Calculated properties

TaNb2 (Fd-3m, #227); PBEsol (remark: without LO-TO splitting); highest zone-center phonon frequency: 361 cm-1
NaSbF6 (Fm-3m), +3% uniaxial strain along [111]; PBEsol (remark: without LO-TO splitting); highest zone-center phonon frequency: 626 cm-1
LiBeAs (P4/nmm, #129); PBEsol (remark: without LO-TO splitting); highest zone-center phonon frequency: 565 cm-1
LaNi2B2C (I4/mmm, #139); PET-OMAD-S (machine-learned potential) (remark: without LO-TO splitting); highest zone-center phonon frequency: 1231 cm-1
Hf2NbC2N (I4mm, #107); PET-OMAD-S (machine-learned potential) (remark: without LO-TO splitting); highest zone-center phonon frequency: 640 cm-1
6H-SiC, biaxially strained by +2.4% in the (11-20) plane; PBEsol (remark: without LO-TO splitting); highest zone-center phonon frequency: 881 cm-1; vs experiment: unstrained SiC (3C (zinc blende), F-43m): highest zone-centre phonon = 797.5 cm⁻¹ (292 K, FTIR reflectance)
Cd2MgS3 (P3m1, #156); PET-OMAD-S (machine-learned potential) (remark: without LO-TO splitting); highest zone-center phonon frequency: 351 cm-1
TiMo2 (P-3m1, #164); MACE-MPA-0 (machine-learned potential) (remark: without LO-TO splitting); highest zone-center phonon frequency: 235 cm-1
B6P (R-3m, #166), biaxially strained by +2.4% in the (0001) plane; PBEsol (remark: without LO-TO splitting); highest zone-center phonon frequency: 1023 cm-1
O3-NaCoO2; PBEsol (remark: without LO-TO splitting); highest zone-center phonon frequency: 579 cm-1; vs experiment: highest zone-centre phonon = 586.4 cm⁻¹ (alpha, three-layer hexagonal cell, powder, 300 K, Raman)
In2NAs (P-4m2, #115); PBEsol (remark: without LO-TO splitting); highest zone-center phonon frequency: 405 cm-1
AlB2-type YB2, pressure: 8 GPa; PBEsol (remark: without LO-TO splitting); highest zone-center phonon frequency: 675 cm-1
AlAs, under uniaxial strain of -0.8% in the [001] direction; GFN1-xTB (tight binding) (remark: without LO-TO splitting); highest zone-center phonon frequency: 339 cm-1; vs experiment: unstrained AlAs (zinc blende, F-43m): highest zone-centre phonon = 363 cm⁻¹ (Raman)
calcite-type AlBO3; PBEsol (remark: without LO-TO splitting); highest zone-center phonon frequency: 1246 cm-1
RuGa (Pm-3m, #221), with the lattice vectors of RuSi; PBEsol (remark: without LO-TO splitting); highest zone-center phonon frequency: 269 cm-1
Cu2O (Pn-3m, #224), pressure: 16 GPa; PBEsol (remark: without LO-TO splitting); highest zone-center phonon frequency: 766 cm-1; vs experiment: Cu2O (Pn-3m) at ambient pressure: highest zone-centre phonon = 79 meV, or 637 cm⁻¹ (Γ4- (Γ15-) mode)
YTiSn (P4/nmm, #129); PET-OMat-S (machine-learned potential) (remark: without LO-TO splitting); highest zone-center phonon frequency: 216 cm-1
δ-WN; PBEsol (remark: without LO-TO splitting); highest zone-center phonon frequency: 484 cm-1
zinc-blende AlP (F-43m); PET-OMAD-S (machine-learned potential) (remark: without LO-TO splitting); highest zone-center phonon frequency: 432 cm-1; vs experiment: zone-centre TO phonon = 54.5 meV (zincblende)
Ru3Ag (P4/mmm); PET-OMAD-S (machine-learned potential) (remark: without LO-TO splitting); highest zone-center phonon frequency: 210 cm-1
TaW3 (Cmmm, #65); EAM (force field) (remark: without LO-TO splitting); highest zone-center phonon frequency: 222 cm-1
fluorite-type HgF2, pressure: 1.5 GPa; PBEsol (remark: without LO-TO splitting); highest zone-center phonon frequency: 246 cm-1
fluorite-type CoSi2 (Fm-3m, #225); PBE (remark: without LO-TO splitting); highest zone-center phonon frequency: 330 cm-1
zinc-blende ZnO, biaxially strained by +2.4% in the (001) plane; Tersoff (force field) (remark: without LO-TO splitting); highest zone-center phonon frequency: 708 cm-1; vs experiment: ZnO (P63mc): highest zone-centre phonon = 552 cm⁻¹ (the silent B1 mode, at 10 K, by inelastic neutron scattering, on a single crystal)
Ge3Sn (P-4m2, #115); PBEsol (remark: without LO-TO splitting); highest zone-center phonon frequency: 254 cm-1
CsCl-type AlIr; PBEsol (remark: without LO-TO splitting); highest zone-center phonon frequency: 294 cm-1
NiCuAl2 (P4/mmm); PET-OMAD-S (machine-learned potential) (remark: without LO-TO splitting); highest zone-center phonon frequency: 350 cm-1
pyrite-type NiAs2 (Pa-3, #205); PET-OMAD-S (machine-learned potential) (remark: without LO-TO splitting); highest zone-center phonon frequency: 273 cm-1
WV2 (Fd-3m, #227); PBEsol (remark: without LO-TO splitting); highest zone-center phonon frequency: 461 cm-1
cubic CaF2, pressure: 10 GPa; PBEsol (remark: without LO-TO splitting); highest zone-center phonon frequency: 372 cm-1; vs experiment: CaF2 (fluorite, Fm-3m) at ambient pressure: highest zone-centre phonon = 320 cm⁻¹ (Raman spectroscopy)
LiF (Fm-3m); PET-OMAD-S (machine-learned potential) (remark: without LO-TO splitting); highest zone-center phonon frequency: 288 cm-1; vs experiment: highest zone-centre phonon = 305.2 cm⁻¹
β-SrBr2 (Fm-3m, #225); PET-OMAD-S (machine-learned potential) (remark: without LO-TO splitting); highest zone-center phonon frequency: 111 cm-1